Calculated properties

Compound; Space group; System; Functional; Remark; Result; experimental value
GeSiO4; C2, no. 5; ε_[001] = -1.5%, uniaxial; PBEsol; -; distance from Si to its farthest first-shell neighbor 1.628 Å; -
InGaAlP3; Imm2, no. 44; -; PET-OMAD-S (machine-learned potential); -; V/N 21.9 Å3/atom; -
NaGdGa6; P4/mmm, no. 123; -3% isotropic strain within the (110) plane; CHGNet 0.3.0 (machine-learned potential); -; "E(ε) − E(0) 3.531 meV per atom; mean in-plane stress σ∥ (positive = tensile) -1.012 GPa"; -
GdScO3; Pnma; +3% uniaxial strain along [100]; MS2; -; electron effective mass 3.28 m₀; -
Bi2S3 (bismuth sulfide); -; two-dimensional (2D) nanosheet, biaxially strained in plane by +2%; HSE06; -; conduction band minimum below the vacuum level 4.43 eV; -
NbZrSi2O8; I-4m2; +3.6% uniaxial strain along [001]; PBEsol; -; V/N 10.9 Å3/atom; -
Sb2Se2Te; R-3m, no. 166; +3% isotropic strain within the (0001) plane; PBE+D3(BJ); -; lattice strain perpendicular to the (0001) planes -3.342 %; -
Fe4AsPCl2; P4mm; spins alternating (100) planes; vdW-DF-cx; -; "near-Fermi-level density of states (DOS, window half-width ≈ 0.4 eV) 0.913 states/eV per atom; spin polarisation of the electronic states near the Fermi level -8.94 %; maximum spin magnetic moment on a single atom 1.937 μ_B"; -
Pb3Ge5; Pm, no. 6; -; PBE; -; Debye temperature derived from elastic moduli 186.8 K; -
CsCl-type lithium bromide; -; -; TPSS; -; calculated minimum direct band gap 3.868 eV; LiBr (Fm-3m): band gap 7.9 eV
YSn2Pb; P4/mmm, no. 123; -; LDA; -; lowest optical-branch frequency at the BZ center (negative for an imaginary mode) 66.50 cm⁻¹; -
TaWC2; Pmm2, no. 25; -; r2SCAN; -; V/N 11.0 Å3/atom; -
Al2SbBi; P-4m2; -; LDA; -; V/N 29.7 Å3/atom; -
VSeTe; -; two-dimensional (2D) nanosheet; PBE; -; conduction band minimum below the vacuum level 5.05 eV; -
GaScAl2O6; R3, no. 146; -; PBEsol; -; "lattice constant a 4.985 Å; unit-cell edge length c 13.36 Å; calculated density 4.586 g/cm3; average distance from each atom to its closest neighbor 1.913 Å; min. Al–1NN distance 1.885 Å; distance from Al to its farthest first-shell neighbor 2.003 Å"; -
Zr3Sc5Si8; C2; -; SevenNet-0 (machine-learned potential); -; V/N 18.0 Å3/atom; -
Li2Co3TaO8; R-3m, no. 166; ε_[0001] = +1%, uniaxial; PBEsol; -; V/N 9.6 Å3/atom; -
NbSiC2; P3m1; +1.5% uniaxial strain along [1-100]; r2SCAN; -; near-Fermi-level density of states (DOS, window half-width ≈ 0.4 eV) 0.368 states/eV per atom; -
Hf2TiN3; I4/mmm, no. 139; +4.5% [110]/[001] shear strain; PET-OMat-S (machine-learned potential); -; "E(ε) − E(0) 8.091 meV per atom; σ_shear 5.220 GPa"; -
PdFe5; P-6m2, no. 187; constrained to the PdNi5 lattice; LDA (VWN); -; "near-Fermi-level density of states (DOS, window half-width ≈ 0.2 eV) 1.765 states/eV per atom; spin polarisation of the electronic states near the Fermi level -24.81 %; maximum spin magnetic moment on a single atom 2.534 μ_B"; -
IrCoAl2; P4/mmm, no. 123; ε_[100] = +2.4%, uniaxial; LDA; -; "near-Fermi-level density of states (DOS, window half-width ≈ 0.2 eV) 0.367 states/eV per atom; average electron speed at the Fermi level 3.516 10⁵ m/s; maximum spin magnetic moment on a single atom 0.000 μ_B"; -
wurtzite AlAs; P63mc; on the lattice of GaAs; PBEsol; -; "C33 151.5 GPa; C44 30.65 GPa; longitudinal sound velocity vl (polycrystalline) 5.822 km/s; polycrystalline transverse sound velocity 3.191 km/s; Debye temperature derived from elastic moduli 374.3 K"; "unstrained AlAs (F-43m): longitudinal speed of sound 5.7 km/s (approximate, derived from GaAs/AlAs superlattice line frequencies with elastic model, along growth axis, Raman folded acoustic phonons); unstrained AlAs (cubic, F-43m): Debye temperature 417 K (300 K)"
TiNbSi4; Amm2, no. 38; -1.5% isotropic strain within the (001) plane; PBE; -; "lattice constant a 3.541 Å; unit cell dimension b 3.498 Å; unit-cell edge length c 13.96 Å; calculated density 4.863 g/cm3; average distance from each atom to its closest neighbor 2.490 Å; min. Si–1NN distance 2.402 Å"; -
In4AlP5; Imm2, no. 44; at 2 gigapascals; HSE06@PBE; -; calculated bandgap 1.73 eV; Al0.2In0.8P (P63mc): band gap 1.8 eV (nanostructure, 300 K, broad cathodoluminescence peak assigned to the shell)
Ga2PAs; P-4m2, no. 115; +0.5% isotropic strain within the (100) plane; PBE; -; V/N 22.8 Å3/atom; -
Mo2Si5C7; R3m, no. 160; -; PBEsol; -; V/N 11.0 Å3/atom; -
VWN2; P3m1, no. 156; -; rSCAN; -; magnetic moment 0.20 μ_B/atom; -
K2Te; Fm-3m; +5.4% shear strain between [001] and [110]; GW (G0W0@PBE); -; calculated minimum direct band gap 3.614 eV; -
Ba3Ti2SnO9; Cmmm; +1.2% uniaxial strain along [100]; SevenNet-0 (machine-learned potential); -; V/N 13.7 Å3/atom; -
Al4PAs3; P-4m2, no. 115; -; HSE06; -; calculated minimum direct band gap 2.223 eV; -
monoclinic silver carbonate; -; ε_[010] = -2.4%, uniaxial; r2SCAN; -; "E(ε) − E(0) 2.275 meV per atom; tension-positive uniaxial stress -2.296 GPa"; -
AlTaO4 (aluminum tantalate); Cmc2_1, no. 36; +3% strain along the [001] axis, no transverse cell relaxation; PBE; doubtful; directional harmonic mean hole mass ⟨1/mh*⟩⁻¹ 1.339 m₀; -